First-principles data

DFT (PBEsol) gives rhombohedral Cd1 Mg1 O6 Sn2 [No. 146] (at a pressure of 2.5 GPa) a V/N of 11.9 Å3/atom.
PBE+D3(BJ) gives β-quartz silica (under biaxial strain of -2% in the (0001) plane) a strain energy of 4.075 meV/atom and a ⟨σ$_{∥}$⟩ (tension positive) of -2.336 GPa.
DFT-LDA predicts that trigonal selenium [No. 152] (+1% uniaxial strain parallel to [11-20]) (remark: doubtful: the gap is so narrow that the bands may be inverted) has an effective mass of electrons of 0.06 mₑ.
PET-MAD-S 1.6 (machine-learned potential) predicts that tetragonal Ba122 [No. 139] (under biaxial strain of -0.5% in the (001) plane) has a V/N of 19.4 Å3/atom. As measured, unstrained BaFe2As2 (I4/mmm) has a volume of 20.43 Å³/atom (293 K, diffraction).
DFT (PBE) predicts that tetragonal ordered Hf$_{0.5}$Ti$_{0.5}$O$_{2}$ [No. 125] (initially P4/nbm) has a V/N of 10.5 Å3/atom.
DFT (PBEsol) gives tetragonal Co3 Fe2 Pt3 [No. 99] (under biaxial strain of +2.4% in the (001) plane) a V/N of 12.7 Å3/atom.
MACE-MPA-0 (machine-learned potential) gives monoclinic In1 Li1 Mo1 O4 [No. 8] (remark: without LO-TO splitting) a maximum zone-center phonon frequency (no LO-TO splitting) of 886 1/cm.
DFT (PBEsol) gives PbSrZr2O6 [Fm-3m] an effective mass of electrons of 0.37 mₑ.
PET-OMat-S (machine-learned potential) predicts that Mg2PbSn2S5 [I4/mmm] (+1% biaxial strain in the (001) plane) has a strain energy of 1.807 meV/atom and a ⟨σ$_{∥}$⟩ (tension positive) of 1.224 GPa.
DFT (PBE) predicts that orthorhombic Ba2 Ni4 O8 Y1 [No. 65] has a net magnetic moment μ of 0.12 μB/atom.
HSE06@PBE predicts that α-silicon nitride (-2.25% biaxial strain parallel to (0001), zero out-of-plane strain) has a calculated smallest valence-to-conduction band gap at the same k-point of 6.506 eV. Measurements on unstrained Si3N4 (P31c) find an optical gap of 5.6 eV (powder, diffuse reflectance edge).
DFT (PBEsol) predicts that Ni2CuSn [R3m] (-1% biaxial strain in the (0001) plane) has a cell parameter a of 4.120 Å, a cell length c of 20.76 Å, a density of 9.786 g/cm3, an average nearest-neighbor distance of 2.525 Å, a minimum first-shell coordination distance d$_{min}$ of Ni of 2.513 Å and a longest Ni–neighbour distance in the first coordination sphere of 2.957 Å.